Simulation summary

DFT-r2SCAN run on KNb4O5F (P4/mmm, tetragonal) finished: volume = 13.2 Å³ per atom; vs experiment: volume 13.15 Å³/atom (diffraction)
r2SCAN+U run on SrMnO(BO3) (Pnma, orthorhombic) finished: volume = 11.8 Å³ per atom
DFT-r2SCAN run on Hf2Ta2HgSi (F222, orthorhombic) finished: volume = 18.7 Å³ per atom
DFT-r2SCAN run on CaZrSe3 (P21/m) finished: volume = 26.9 Å³ per atom